Calculated properties

AlBAs₂ in R3m, no. 160 (biaxially strained by -0.75% in the (0001) plane) was studied in PET-OMAD-S (machine-learned potential), where its average volume per atom equals 18 Å3/atom.

hcp magnesium metal (biaxially strained by +3% in the (101̄0) plane) was studied in EAM (force field), where its softest optical mode frequency at q = 0 (negative if unstable) equals 101.2 cm⁻¹.

Within PET-MAD-S 1.6+D3(BJ) (machine-learned potential), the magnesium mercury sulfide MgHgS₂ in P4̄m2, no. 115 (uniaxially strained by -2% along [001]) is found to have an E_strain of 0.595 meV/atom and a uniaxial stress (tension positive) of -0.386 GPa.

alpha-tantalum hemicarbide in P3̄m1, no. 164 (biaxially strained by -1.2% in the (0001) plane) was studied in WC, where its electronic DOS in a window of about ±0.2 eV centered on the Fermi energy equals 0.230 states/eV per atom.

Within DFT-PBEsol, intermetallic TaRhW₂ in P4/mmm, no. 123 is found to have a softest optical mode frequency at q = 0 (negative if unstable) of 104.3 cm⁻¹.

In experiments on LiZnPS4 (I-4) at ambient pressure, the volume is 20.96 Å³/atom (diffraction). Within DFT-PBEsol, LiZnPS₄ (lithium zinc thiophosphate) in I4̄, no. 82 (1.5 GPa) is found to have an average volume per atom of 20 Å3/atom.

Within PET-MAD-S 1.6 (machine-learned potential), D022 NbAl3 in I4/mmm (remark: without LO-TO splitting) is found to have a maximum zone-center phonon frequency (no LO-TO splitting) of 349 cm⁻¹.

intermetallic CdIn₂ in Fm3̄m, no. 225 was studied in PET-OMAD-S (machine-learned potential), where its softest optical mode frequency at q = 0 (negative if unstable) equals 88.52 cm⁻¹.

alpha-aluminium fluoride in R3̄c, no. 167 (2.5 GPa) was studied in DFT-PBEsol, where its volume strain εV equals -6.281 %.

Within HSE06@PBE, the magnesium mercury sulfide MgHg₂S₃ in I4̄m2, no. 119 is found to have a calculated direct band gap of 1.456 eV.

the hafnium niobium germanide HfNbGe₂ in P4/mmm, no. 123 was studied in DFT-r2SCAN, where its θD from the mean sound velocity equals 323.2 K.

Within DFT-r2SCAN, B2 IrAl is found to have an average volume per atom of 13 Å3/atom.

When unstrained SnO2 (P42/mnm) is measured, the volume is 11.92 Å³/atom (diffraction). rutile stannic oxide (biaxially strained by -2% in the (001) plane) was studied in MACE-MPA-0+D3(BJ) (machine-learned potential), where its average volume per atom equals 12 Å3/atom.

the hafnium niobium boride HfNbB₂ in R3̄m, no. 166 was studied in SevenNet-0 (machine-learned potential), where its Hill shear modulus equals 85.83 GPa, its Hill-averaged Young's modulus equals 229.5 GPa, its c11 equals 349.5 GPa, its c12 equals 157.7 GPa, its c13 equals 202.1 GPa and its c33 equals 286.7 GPa.

Mg2SiGeO6 in R3 was studied in rSCAN, where its conduction-band effective mass equals 0.42 m_e.

When SiO2 (quartz, P3121) at ambient pressure is measured, the band gap is 9.0 eV (approximate). SiO₂ (silicon dioxide) in Cc, no. 9 (9 GPa) was studied in TPSS, where its calculated E_gap equals 6.6 eV.

Within DFT-r2SCAN, Sn₃SiO₈ in Immm, no. 71 is found to have a conduction-band effective mass of 0.24 m_e.

Within PET-OMAD-S (machine-learned potential), BaGe2 in P-3m1 is found to have a Hill shear modulus of 28.21 GPa, a Hill-averaged Young's modulus of 70.11 GPa, a c11 of 84.62 GPa, a c12 of 25.80 GPa, a c13 of 30.89 GPa and a c33 of 66.06 GPa.

Experiment gives AuLu (Pm-3m) a volume of 21.35 Å³/atom (diffraction). CsCl-type AuLu was studied in PET-OMAD-S (machine-learned potential), where its average volume per atom equals 21 Å3/atom.

Within DFT-PBEsol, D03 Ta₃W is found to have an isotropic aggregate VP of 4.364 km s⁻¹, a transverse wave speed cT in a polycrystalline solid of 2.080 km s⁻¹ and a θD from the mean sound velocity of 270.5 K.

intermetallic Nb₂Mo₃ in R3̄m, no. 166 was studied in DFT-PBEsol, where its bulk resistivity at room temperature equals 5 μΩ·cm.

SbBN₂ in P4̄m2, no. 115 (with the lattice vectors of AlBN₂) was studied in DFT-PBEsol, where its electronic DOS in a window of about ±0.2 eV centered on the Fermi energy equals 0.371 states/eV per atom and its average band velocity magnitude at EF equals 4.020 10⁵ m/s.

Within DFT-r2SCAN, intermetallic RhRu₅ in P6̄m2, no. 187 is found to have an out-of-plane (c-axis) ρλ product of 5.408 10⁻¹⁶ Ω m².

intermetallic AgAl₃ in P6₃/mmc, no. 194 was studied in DFT-PBEsol, where its electronic DOS in a window of about ±0.2 eV centered on the Fermi energy equals 0.433 states/eV per atom.

BaBe2N2 in I4/mcm was studied in HSE06@PBE, where its calculated direct band gap equals 2.528 eV.

As measured, Mo (Im-3m) has a volume of 15.58 Å³/atom (diffraction). Mo (molybdenum) was studied in DFT-r2SCAN, where its average volume per atom equals 16 Å3/atom.

Within PET-OMat-S (machine-learned potential), the lithium copper germanide Li₂CuGe in F4̄3m, no. 216 is found to have an average volume per atom of 13 Å3/atom.

Within DFT-PBEsol, the lutetium nickel germanide LuNi₂Ge₂ in I4/mmm, no. 139 is found to have an electronic DOS in a window of about ±0.2 eV centered on the Fermi energy of 0.640 states/eV per atom, a Hill shear modulus of 47.24 GPa, a Hill-averaged Young's modulus of 127.0 GPa, a c11 of 198.7 GPa, a c12 of 77.66 GPa and a c13 of 116.3 GPa.

Within DFT (LDA), MgBNi₃ in Pm3̄m, no. 221 is found to have a formation energy per atom of -0.3 eV atom⁻¹.

Experiment gives unstrained ZnO (wurtzite, P63mc) an electron mobility of 200 cm²/(V s) (bulk). Within PBEsol on HSE06 bands with spin–orbit coupling, ZnO (zinc(II) oxide) in F4̄3m, no. 216 (uniaxially strained by -1.2% along [110]) is found to have a directionally averaged electron mobility at room temperature of 312.1 cm2/V·s, a longitudinal electron mobility (parallel to stress, 300 K) of 306.9 cm2/V·s and an electron mobility μe at room temperature averaged over directions normal to the stress axis of 314.6 cm2/V·s.

Measurements on CdTe (F-43m) find a volume of 34.01 Å³/atom (diffraction). Within DFT (LDA), NaCl-type cadmium telluride is found to have an average volume per atom of 26 Å3/atom.

BAlP₂ in P3m1, no. 156 was studied in DFT (LDA) (remark: doubtful: the gap is so narrow that the bands may be inverted), where its conduction-band effective mass equals 0.28 m_e.